First-principles data

compound, space group, theory, remark, magnetic moment [Bohr magnetons per atom], measured
SrPtAl2, Cmcm, PBE, -, 0.00, -
orthorhombic Ni2CaSi, "Pmmn, no. 59", PBE, -, 0.00, -
KMnCl3, P4/mbm, r²SCAN, -, 0.00, -
rhombohedral silver chromium diselenide (AgCrSe2), "R3m, no. 160", r²SCAN, -, 0.75, "AgCrSe2 (hexagonal delafossite-type, polar R3m): saturation moment per atom = 0.7 μB (single crystal, in a saturating field, pulsed-field magnetization)"
tetragonal Cu2LiPS4, "I-42m, no. 121", r²SCAN, -, 0.00, -
K2Ta3I9, C2/m, rev-vdW-DF2, -, 0.00, -
triclinic Bi3Na7O10, "P-1, no. 2", r2SCAN+D3, -, 0.00, -
A15 tantalum metal, -, r²SCAN, -, 0.00, -
La2FeGaO6, Amm2, r²SCAN, -, 0.00, -
orthorhombic Zr2CoSr2O7, "Cmcm, no. 63", r2SCAN+U, -, 0.00, -
rhombohedral Cu4NaSe3, "R-3m, no. 166", r²SCAN, -, 0.00, -
hexagonal AgEuAs, "P63/mmc, no. 194", r²SCAN, -, 2.33, "saturation moment per atom = 2.25 μB (single crystal, in a saturating field, along c, 2 K, dc magnetization at 9 T)"
monoclinic cuprous telluride (Cu2Te), "C2/m, no. 12", r²SCAN, -, 0.00, -
tetragonal AlInSiS4, "I-4, no. 82", r²SCAN, -, 0.00, -
monoclinic mercuric sulfide (HgS), "C2/c, no. 15", r2SCAN+rVV10, -, 0.00, -
tetragonal Sn3CuY4, "I-42m, no. 121", r²SCAN, -, 0.00, -
AgAsO2, C2, r²SCAN, -, 0.00, -
monoclinic Fe2Li3O5, "C2/m, no. 12", PBE+U, -, 0.00, -
Lu2B3C5, Amm2, r²SCAN, -, 0.00, -
NiB4O7, Cmcm, r²SCAN, the magnetic order is undecided, 0.00, -
hexagonal Re2Mo3B4C3, "P-6m2, no. 187", r²SCAN, -, 0.00, -
CsPb3O6, Cm, r²SCAN, -, 0.00, -
monoclinic Mg3Fe3O10B2, "P2/m, no. 10", r²SCAN, the magnetic order is undecided, 0.28, -
tetragonal AuMnF5, "P4/mmm, no. 123", r2SCAN+U, -, 0.00, -
hexagonal TcWK2O6, "P-6m2, no. 187", r²SCAN, -, 0.00, -
ZrMo2O8, Pmn21, r²SCAN, -, 0.00, -
orthorhombic LuTeBr, "Pmmn, no. 59", r2SCAN+rVV10, -, 0.00, -
cubic NiNaBO3, "P213, no. 198", r2SCAN+U, -, 0.00, -
NaCuV2O6, I222, r²SCAN, -, 0.00, -
orthorhombic Li2SiS3, "Cmc21, no. 36", r2SCAN+rVV10, -, 0.00, -
cubic PbPd, "Pm-3m, no. 221", r²SCAN, -, 0.00, -
MnFe2S4, Fd-3m, r²SCAN, -, 0.71, -